formula, space group, experiment, functional, volume [Å³ per atom]
GdMgPd, P-62m, volume 21.88 Å³/atom (diffraction), r2SCAN meta-GGA, 22.0